Calculated properties

| formula | symmetry | system | method | result | expt. |
|---|---|---|---|---|---|
| TaWMoC3 | R3, no. 146 | - | PBEsol | ρ 12.98 g/cm^3; mean nearest-neighbor separation 2.197 angstrom; unit-cell parameter a 5.084 angstrom; c-axis length 8.513 angstrom; mean distance d_avg of the 6 nearest atoms from the C site 2.210 angstrom | - |
| Li7Pb2 | Cmmm, no. 65 | uniaxially strained by -0.75% along [100] | r2SCAN | average volume per atom 18.4 Å³ per atom | unstrained Li7Pb2 (P-3m1): volume 18.66 Å³/atom (diffraction) |
| Bi2Sb2STe5 | Pm, no. 6 | uniaxially strained by +4.5% along [100] | PBE+D3(BJ) | distance from Bi to its farthest first-shell neighbor 3.277 angstrom; average strain perpendicular to the loading direction -1.548 % | - |
| InGaSeTe | P3m1, no. 156 | - | PBEsol | N(E) within ~0.2 eV of EF 0.311 states/eV per atom; ⟨vF⟩ 6.392 10⁵ m/s | - |